Calculated properties

| compound | symmetry | case | theory | remark | calculated direct band gap [eV] | experiment |
|---|---|---|---|---|---|---|
| CdGe2HfO5 | P3m1 | - | rev-vdW-DF2 | doubtful: the gap is so narrow that the bands may be crossed or inverted | 0.231 | - |
| ordered Mg0.5Zn0.5O | P3m1 | (0001) biaxial strain, ε = -1% | DFT-r2SCAN | - | 2.248 | Mg0.5Zn0.5O (alloy, P63mc): band gap = 4.5 eV (film) |